DFT results

Task: estimate the MACE-MPA-0 (machine-learned potential) result for Ti₃In (I4/mmm) (+2% uniaxial strain along [001], other dimensions held).
Answer: strain energy 3.503 meV atom⁻¹ and uniaxial stress σ (positive in tension) 3.068 GPa

Q: What does r2SCAN+D3(BJ)-ATM give for ordered NaAl₀.₅Ga₀.₅Te₂ (I4̄2m) (remark: doubtful)?
A: The one-third of the trace of the high-frequency dielectric tensor is 7.368 and the long-wavelength refractive index n∞ averaged over polarisation directions is 2.714.

Task: estimate the HISS+SOC result for TaPt (Pmma).
Answer: volume 16.0 A^3/atom

Task: estimate the SevenNet-0 (machine-learned potential) result for ordered Zr₀.₅Hf₁.₅Ta (P4/mmm).
Answer: formation enthalpy 0.09 eV atom⁻¹

Q: What does ωB97X give for AgGaGeSe₄ (I4̄)?
A: The calculated lowest direct bandgap is 6.507 eV.
In the lab, Ag0.5Ga0.5Ge0.5Se2 (alloy, I-42d) shows a band gap of 1.85 eV (optical absorption).

Task: estimate the DFT (r2SCAN) result for BeCu₂GeTeSe₃ (P1).
Answer: volume 21.5 A^3/atom

Q: What does rVV10 give for ScGeSe₃ (Cmc2₁) (-0.5% biaxial strain in the (010) plane)?
A: The calculated Eg is 0.00 eV.

Q: What does hybrid DFT (HSE06) give for PdNi₂AgIn₂ (Cmmm)?
A: The bulk modulus B is 101 GPa.

Q: What does HISS+SOC give for RhPdO₂ (R3̄m)?
A: The N(E) within ~0.2 eV of EF is 0.078 states/eV per atom.

Q: What does HISS+SOC give for Mo₄C₃Si (Pmm2)?
A: The N(E) within ~0.2 eV of EF is 0.250 states/eV per atom.

Q: What does DFT (LDA) give for SnPt₃S₈ (C2/m) (remark: doubtful)?
A: The mh* (harmonic average over directions) is 1.488 m₀.

Task: estimate the vdW-DF3-opt1 result for Zr₂HfIn₃ (P4/mmm).
Answer: calculated Eg 0.00 eV

Q: What does DFT (r2SCAN) give for RbKGaF₅ (Pmmm) (remark: doubtful)?
A: The mh* (harmonic average over directions) is 4.257 m₀.

Task: estimate the SevenNet-l3i5+D3(BJ) (machine-learned potential) result for LuScO2BrCl (Pmm2) (remark: without LO-TO splitting).
Answer: highest-frequency Γ mode without LO–TO splitting 556 cm^-1

Q: What does DFT (r2SCAN) give for FeRh₃Ga₂ (P4/mmm)?
A: The volume is 13.5 A^3/atom.

Q: What does PET-OMat-S (machine-learned potential) give for Fe₆Co₄NiPt (C2/m) (remark: without LO-TO splitting)?
A: The highest-frequency Γ mode without LO–TO splitting is 291 cm^-1.

Q: What does DFT (LDA) give for Cu₂CdTiS₂Se₂ (Fmm2)?
A: The bulk modulus B is 88 GPa.

Q: What does r2SCAN+rVV10 give for SnCdSe₂ (Pmmn)?
A: The calculated lowest direct bandgap is 0.853 eV.

Task: estimate the DFT (LDA) result for MoP (P-6m2) (+2.4% uniaxial strain along [1-100]).
Answer: volume 14.1 A^3/atom
When unstrained MoP (P-6m2) is measured, the volume is 14.35 Å³/atom (diffraction).

Q: What does DD-r2SCANH give for Janus SnSSe (P3m1) (+2% uniaxial strain along [11-20])?
A: The calculated Eg is 1.62 eV.
As measured, SnSSe (alloy, P-3m1) has a band gap of 1.59 eV (nanostructure, diffuse reflectance).

Q: What does r2SCAN+rVV10 give for ScTiCo₄Al₂ (P4/mmm)?
A: The formation enthalpy is -0.52 eV atom⁻¹.

Task: estimate the DFT (r2SCAN) result for Sr2PtCu3 (R-3m).
Answer: resistivity ρ at 300 K 51.8 μΩ cm

Q: What does hybrid DFT (HSE06) give for ZrIrAgAl (F4̄3m)?
A: The calculated Eg is 0.00 eV.

Q: What does optB88-vdW give for WGeSi (P6̄2m)?
A: The N(E) within ~0.2 eV of EF is 0.587 states/eV per atom.